Computed values

Measurements on CdI2 (P63mc) find a smallest direct gap of 3.8 eV (at an unstated temperature, by optical reflectivity, on a single crystal). We ran r2SCAN+rVV10 on CdI<sub>2</sub> (cadmium diiodide) in R-3m and found that its calculated smallest same-k valence-to-conduction gap with SOC is 2.69 eV.

We ran r2SCAN+rVV10 on C<sub>5</sub>H<sub>3</sub>Br<sub>2</sub>Cl<sub>2</sub>HgN in P2<sub>1</sub>/c and found that its calculated smallest same-k valence-to-conduction gap with SOC is 3.23 eV.

When K<sub>2</sub>Te<sub>2</sub>O<sub>7</sub> in Imma is calculated with r2SCAN, the calculated smallest same-k valence-to-conduction gap with SOC is 1.40 eV.

We ran r2SCAN+rVV10 on K2SrCdBiSb in Pmc21 and found that its calculated smallest same-k valence-to-conduction gap with SOC is 0.15 eV.

When TaCa<sub>3</sub>As<sub>3</sub>O in Pnma is calculated with r2SCAN, the calculated smallest same-k valence-to-conduction gap with SOC is 1.60 eV.

We ran r2SCAN+rVV10 on PaCsCl<sub>6</sub> in F-43m and found that its calculated smallest same-k valence-to-conduction gap with SOC is 2.81 eV.

We ran r2SCAN+rVV10 on TlLuS2 in P63/mmc and found that its calculated smallest same-k valence-to-conduction gap with SOC is 2.47 eV.

When C<sub>15</sub>H<sub>9</sub>BrClF<sub>4</sub>IO<sub>3</sub> in P-1 is calculated with r2SCAN+rVV10, the calculated smallest same-k valence-to-conduction gap with SOC is 2.88 eV.

We ran r2SCAN+rVV10 on SrTeCl6 in R-3 and found that its calculated smallest same-k valence-to-conduction gap with SOC is 2.94 eV.

We ran r2SCAN+rVV10 on C<sub>24</sub>H<sub>32</sub>Cl<sub>2</sub>N<sub>8</sub>O<sub>2</sub>Pt in P-1 and found that its calculated smallest same-k valence-to-conduction gap with SOC is 2.40 eV.

When ScAgSrTe<sub>3</sub> in Pnma is calculated with r2SCAN+rVV10, the calculated smallest same-k valence-to-conduction gap with SOC is 0.57 eV.

When BaSrPb2I8 in P2/m is calculated with r2SCAN+rVV10, the calculated smallest same-k valence-to-conduction gap with SOC is 2.33 eV.

We ran r2SCAN on Hg<sub>2</sub>NaO<sub>2</sub>Br in P6<sub>2</sub>22 and found that its calculated smallest same-k valence-to-conduction gap with SOC is 2.34 eV.

We ran r2SCAN+rVV10 on BiKCs<sub>2</sub> in P6<sub>3</sub>/mmc and found that its calculated smallest same-k valence-to-conduction gap with SOC is 0.07 eV.

When K3Al2Bi3 in Cmcm is calculated with r2SCAN+rVV10, the calculated smallest same-k valence-to-conduction gap with SOC is 0.57 eV.

When Nb<sub>2</sub>PbK<sub>2</sub>O<sub>7</sub> in I4/mmm is calculated with r2SCAN, the calculated smallest same-k valence-to-conduction gap with SOC is 2.58 eV.

When CeCuNTe in P4/nmm is calculated with r2SCAN, the calculated smallest same-k valence-to-conduction gap with SOC is 0.11 eV.

When CuCs<sub>2</sub>I<sub>3</sub> in C2/c is calculated with r2SCAN+rVV10, the calculated smallest same-k valence-to-conduction gap with SOC is 2.89 eV.

When Ga<sub>2</sub>BaTe<sub>2</sub>S<sub>2</sub> in Cccm is calculated with r2SCAN+rVV10, the calculated smallest same-k valence-to-conduction gap with SOC is 1.65 eV.

We ran r2SCAN on TiHfBa<sub>2</sub>N<sub>4</sub> in P4mm and found that its calculated smallest same-k valence-to-conduction gap with SOC is 1.13 eV.

When ZnLaNaTe<sub>3</sub> in Cmcm is calculated with r2SCAN+rVV10, the calculated smallest same-k valence-to-conduction gap with SOC is 1.67 eV.

We ran r2SCAN+rVV10 on BiLiK<sub>2</sub> in Cmcm and found that its calculated smallest same-k valence-to-conduction gap with SOC is 0.55 eV.

We ran r2SCAN+rVV10 on ZrNa<sub>2</sub>Cs<sub>2</sub>Te<sub>4</sub> in C222 and found that its calculated smallest same-k valence-to-conduction gap with SOC is 2.02 eV.

When Hf<sub>3</sub>Rb<sub>2</sub>OF<sub>12</sub> in R-3m is calculated with r2SCAN, the calculated smallest same-k valence-to-conduction gap with SOC is 6.99 eV.

We ran r2SCAN on ScNpO<sub>6</sub>H<sub>2</sub> in P-1 and found that its calculated smallest same-k valence-to-conduction gap with SOC is 1.11 eV.

We ran r2SCAN on PbNaF<sub>5</sub> in C2/c and found that its calculated smallest same-k valence-to-conduction gap with SOC is 3.64 eV.

When SnInCuSe<sub>4</sub> in I-4 is calculated with r2SCAN+rVV10, the calculated smallest same-k valence-to-conduction gap with SOC is 0.54 eV.

When MoTl<sub>3</sub>O<sub>3</sub>F<sub>3</sub> in R3 is calculated with r2SCAN, the calculated smallest same-k valence-to-conduction gap with SOC is 3.28 eV.

We ran r2SCAN+rVV10 on SnTlPS<sub>4</sub> in Pna2<sub>1</sub> and found that its calculated smallest same-k valence-to-conduction gap with SOC is 1.62 eV.

We ran r2SCAN+rVV10 on PaAlBa<sub>2</sub>S<sub>6</sub> in Fm-3m and found that its calculated smallest same-k valence-to-conduction gap with SOC is 1.49 eV.

When Ca2AgScTe4 in P2/m is calculated with r2SCAN+rVV10, the calculated smallest same-k valence-to-conduction gap with SOC is 0.59 eV.

We ran r2SCAN on GaSbO<sub>3</sub> in Pcca and found that its calculated smallest same-k valence-to-conduction gap with SOC is 1.98 eV.